First-principles data

211 MAX phase Zr₂AlC (-3% biaxial strain in (0001), no Poisson relaxation) was studied in r2SCAN+rVV10, where its electronic density of states near the Fermi level (within about 0.2 eV) equals 0.338 states/eV per atom. MoCrSi2 [P21] was studied in WC, where its electronic density of states near the Fermi level (within about 0.2 eV) equals 0.889 states/eV per atom. Within DFT (LDA), SnTe [Fm-3m] (on the lattice of GeTe) (remark: doubtful) is found to have an electronic density of states near the Fermi level (within about 0.2 eV) of 0.126 states/eV per atom. cubic Zn₄Te₃O [P4̄3m] was studied in MS2 (remark: doubtful), where its electronic density of states near the Fermi level (within about 0.2 eV) equals 0.111 states/eV per atom. Within DFT-PBE, PtIr [P-3m1] is found to have an electronic density of states near the Fermi level (within about 0.2 eV) of 1.290 states/eV per atom and a mean magnitude of the group velocity on the Fermi surface of 4.047 10⁵ m/s. tetragonal Ta₂CN [P4/mmm] was studied in LAK, where its electronic density of states near the Fermi level (within about 0.2 eV) equals 0.345 states/eV per atom and its mean magnitude of the group velocity on the Fermi surface equals 10.20 10⁵ m/s. Within DFT-PBE, cubic Ti-Nb-Co compound TiNbCo₄ [F4̄3m] is found to have an electronic density of states near the Fermi level (within about 0.2 eV) of 1.491 states/eV per atom, a spin polarization near the Fermi level of -7.68 % and a largest single-site spin moment (m_max) of 0.335 μB. Within LDA (VWN), tetragonal barium gallium boride BaGa₂B₂ [I4/mmm] is found to have an electronic density of states near the Fermi level (within about 0.2 eV) of 0.459 states/eV per atom. Within DFT (r2SCAN), monoclinic titanium zirconium molybdenum carbide Ti₂ZrMoC₄ [C2/m] ((001)-plane biaxial strain: +2.25%) is found to have an electronic density of states near the Fermi level (within about 0.2 eV) of 0.338 states/eV per atom, an elastic strain energy of 19.26 meV/atom and a mean in-plane stress σ_∥ (positive = tensile) of 12.19 GPa. Within DFT (LDA), orthorhombic W-Re compound W₂Re [Fmmm] ((001)-plane biaxial strain: -1%) is found to have an electronic density of states near the Fermi level (within about 0.2 eV) of 0.754 states/eV per atom and a mean magnitude of the group velocity on the Fermi surface of 6.943 10⁵ m/s. rhombohedral hafnium tantalum carbide HfTaC₂ [R3̄m] was studied in DFT-PBE, where its electronic density of states near the Fermi level (within about 0.2 eV) equals 0.283 states/eV per atom, its mean magnitude of the group velocity on the Fermi surface equals 7.390 10⁵ m/s, its isotropically averaged Drude plasma energy equals 6.213 eV, its in-plane Drude plasma frequency equals 6.104 eV, its ω_p ∥ c equals 6.427 eV and its direction-averaged ρλ equals 10.21 10⁻¹⁶ Ω m². Within LAK, rock-salt aluminium arsenide ((001)-plane biaxial strain: +3%) is found to have an electronic density of states near the Fermi level (within about 0.2 eV) of 0.372 states/eV per atom, a mean magnitude of the group velocity on the Fermi surface of 7.167 10⁵ m/s, an elastic strain energy of 19.00 meV/atom and a mean in-plane stress σ_∥ (positive = tensile) of 5.030 GPa. Within DFT-PBE, rutile-type tungsten(IV) oxide ((110)-plane biaxial strain: -3%) is found to have an electronic density of states near the Fermi level (within about 0.2 eV) of 0.209 states/eV per atom. orthorhombic CuAsF₄ [Cmmm] was studied in DFT-PBEsol (remark: doubtful), where its electronic density of states near the Fermi level (within about 0.2 eV) equals 0.408 states/eV per atom. Within revPBE, orthorhombic GaAlNP [Pmm2] (remark: doubtful) is found to have an electronic density of states near the Fermi level (within about 0.2 eV) of 0.032 states/eV per atom. SnSi2 [Imma] (at 3 GPa) was studied in DFT (r2SCAN), where its electronic density of states near the Fermi level (within about 0.2 eV) equals 0.115 states/eV per atom. rhombohedral Nb₂Si₃C₅ [R3m] was studied in LAK, where its electronic density of states near the Fermi level (within about 0.2 eV) equals 0.342 states/eV per atom. Within rSCAN, face-centered cubic aluminium (external pressure of 6 GPa) is found to have an electronic density of states near the Fermi level (within about 0.2 eV) of 0.335 states/eV per atom and a mean magnitude of the group velocity on the Fermi surface of 15.41 10⁵ m/s. tetragonal ordered Ba₀.₅Sr₀.₅RuO₃ [P4/mmm] was studied in LAK, where its electronic density of states near the Fermi level (within about 0.2 eV) equals 0.253 states/eV per atom, its spin polarization near the Fermi level equals -66.82 % and its largest single-site spin moment (m_max) equals 1.441 μB. Within DFT-PBEsol, cubic erbium monophosphide (ErP) [Fm3̄m] (remark: not the ground state) is found to have an electronic density of states near the Fermi level (within about 0.2 eV) of 3.733 states/eV per atom, a mean magnitude of the group velocity on the Fermi surface of 0.658 10⁵ m/s, a spin polarization near the Fermi level of -91.56 % and a largest single-site spin moment (m_max) of 2.673 μB. In experiments on ErP (Fm-3m), the ordered moment is 5.7 μB (powder, for Er, neutron diffraction). Within MS2, rhombohedral indium copper oxide InCu₃O₂ [R3̄m] is found to have an electronic density of states near the Fermi level (within about 0.2 eV) of 0.047 states/eV per atom. Within DFT-PBE, orthorhombic hafnium tantalum niobium carbide HfTa₂Nb₂C₅ [Imm2] ((001)-plane biaxial strain: +3%) is found to have an electronic density of states near the Fermi level (within about 0.2 eV) of 0.316 states/eV per atom, an elastic strain energy of 37.45 meV/atom and a mean in-plane stress σ_∥ (positive = tensile) of 16.88 GPa. Within SCAN, rhombohedral lithium iodide Li₂I₃ [R3̄c] is found to have an electronic density of states near the Fermi level (within about 0.2 eV) of 0.941 states/eV per atom. ZrTaW2N4 [R-3m] was studied in SCAN, where its electronic density of states near the Fermi level (within about 0.2 eV) equals 0.464 states/eV per atom. Within DFT-PBEsol, tetragonal Na₂PbNP [P4/mmm] is found to have an electronic density of states near the Fermi level (within about 0.2 eV) of 1.056 states/eV per atom. Within DFT-PBE, orthorhombic Fe-Co-Ni compound FeCoNi₂ [Pmma] ((001)-plane biaxial strain: -0.8%) is found to have an electronic density of states near the Fermi level (within about 0.2 eV) of 0.688 states/eV per atom, a spin polarization near the Fermi level of -50.58 % and a largest single-site spin moment (m_max) of 2.711 μB. tetragonal lead strontium niobium oxide PbSrNb₂O₆ [P4/mmm] ((001)-plane biaxial strain: -2.4%) was studied in DFT-PBE, where its electronic density of states near the Fermi level (within about 0.2 eV) equals 0.302 states/eV per atom, its elastic strain energy equals 18.79 meV/atom and its mean in-plane stress σ_∥ (positive = tensile) equals -9.871 GPa. Within PW91, orthorhombic Ta-W-Ru compound TaWRu₂ [Pmmm] is found to have an electronic density of states near the Fermi level (within about 0.2 eV) of 1.050 states/eV per atom and a mean magnitude of the group velocity on the Fermi surface of 4.258 10⁵ m/s. orthorhombic niobium titanium nitride Nb₂Ti₃N₅ [Immm] was studied in DFT (LDA), where its electronic density of states near the Fermi level (within about 0.2 eV) equals 0.434 states/eV per atom. Within RPBE, orthorhombic yttrium cobalt carbide YCoC₂ [Amm2] is found to have an electronic density of states near the Fermi level (within about 0.2 eV) of 0.398 states/eV per atom and a mean magnitude of the group velocity on the Fermi surface of 2.304 10⁵ m/s. hexagonal Hf₃P₂S₃ [P6̄2m] was studied in PW91, where its electronic density of states near the Fermi level (within about 0.2 eV) equals 0.148 states/eV per atom. monoclinic titanium niobium vanadium silicide TiNbVSi₆ [P2] was studied in DFT (LDA), where its electronic density of states near the Fermi level (within about 0.2 eV) equals 0.306 states/eV per atom.